Crystal; Symmetry; Case; observed; Theory; Remark; Result
vacancy-ordered double perovskite Cs2WCl6; Fm-3m; -; -; DFT (PBE); -; "Poisson's ratio (Hill) 0.291; aggregate compressional wave velocity VP 1.944 km s⁻¹; aggregate shear-wave velocity VS 1.055 km s⁻¹; Debye temperature from elastic constants 109.5 K"
InF₃; No. 221; with the lattice vectors of ScF₃; -; BLYP; -; Poisson's ratio (Hill) 0.390
CdSe; Fm-3m; -; CdSe (P63mc): Poisson's ratio 0.37, longitudinal speed of sound 3.57 km/s (single crystal, low temperature, resonant Brillouin scattering), transverse speed of sound 1.59 km/s, Debye temperature 182 K; DFT (PBE); -; "Poisson's ratio (Hill) 0.304; aggregate compressional wave velocity VP 3.800 km s⁻¹; aggregate shear-wave velocity VS 2.016 km s⁻¹; Debye temperature from elastic constants 233.4 K"
Au2Pb; Fd-3m; -; Au2Pb (orthorhombic distorted Laves phase, Pbcn): Debye temperature 139.6 K (single crystal, calorimetric, specific heat); r2SCAN meta-GGA; -; "Poisson's ratio (Hill) 0.399; aggregate compressional wave velocity VP 2.845 km s⁻¹; aggregate shear-wave velocity VS 1.169 km s⁻¹; Debye temperature from elastic constants 141.1 K"
ordered Sn₀.₂₅Si₀.₂₅Ge₀.₅; No. 115; -; -; r2SCAN meta-GGA; -; "Poisson's ratio (Hill) 0.217; Vickers hardness HV from an empirical formula 7.099 GPa; aggregate compressional wave velocity VP 5.155 km s⁻¹; aggregate shear-wave velocity VS 3.097 km s⁻¹; Debye temperature from elastic constants 350.0 K"
InSb; -; with the lattice vectors of GaSb; "unstrained InSb (sphalerite, F-43m): Poisson's ratio 0.27; unstrained InSb (zincblende, F-43m): Debye temperature 200 K (from elastic constants)"; DFT (PBE); -; "Poisson's ratio (Hill) 0.404; aggregate compressional wave velocity VP 4.107 km s⁻¹; aggregate shear-wave velocity VS 1.647 km s⁻¹; Debye temperature from elastic constants 178.7 K"
ordered Si₀.₁₂₅Ge₀.₈₇₅; No. 215; -; -; r2SCAN+rVV10; -; "Poisson's ratio (Hill) 0.208; Vickers hardness HV from an empirical formula 8.672 GPa; aggregate compressional wave velocity VP 5.594 km s⁻¹; aggregate shear-wave velocity VS 3.396 km s⁻¹; Debye temperature from elastic constants 396.5 K"
LaIn₃; No. 221; -; Debye temperature 170 K (AuCu3 type, calorimetric, specific heat); r2SCAN meta-GGA; -; "Poisson's ratio (Hill) 0.269; aggregate compressional wave velocity VP 3.615 km s⁻¹; aggregate shear-wave velocity VS 2.033 km s⁻¹; Debye temperature from elastic constants 224.2 K"
NbFeSb; F-43m; -; Debye temperature 375 K (polycrystal, calorimetric, C/T vs T² fit below 11 K); DFT (PBEsol); -; "Poisson's ratio (Hill) 0.295; aggregate compressional wave velocity VP 5.841 km s⁻¹; aggregate shear-wave velocity VS 3.148 km s⁻¹; Debye temperature from elastic constants 406.7 K"
RbAlO₂; No. 227; -; -; LAK; -; "Poisson's ratio (Hill) 0.299; aggregate compressional wave velocity VP 6.722 km s⁻¹; aggregate shear-wave velocity VS 3.601 km s⁻¹; Debye temperature from elastic constants 473.0 K"
BiGaO₃; No. 221; -; -; DFT (PBEsol); -; "Poisson's ratio (Hill) 0.281; aggregate compressional wave velocity VP 5.811 km s⁻¹; aggregate shear-wave velocity VS 3.205 km s⁻¹; Debye temperature from elastic constants 471.9 K"
GaSb; -; with the lattice vectors of InSb; unstrained GaSb (sphalerite, F-43m): Poisson's ratio 0.3; DFT (PBEsol); doubtful; Poisson's ratio (Hill) 0.043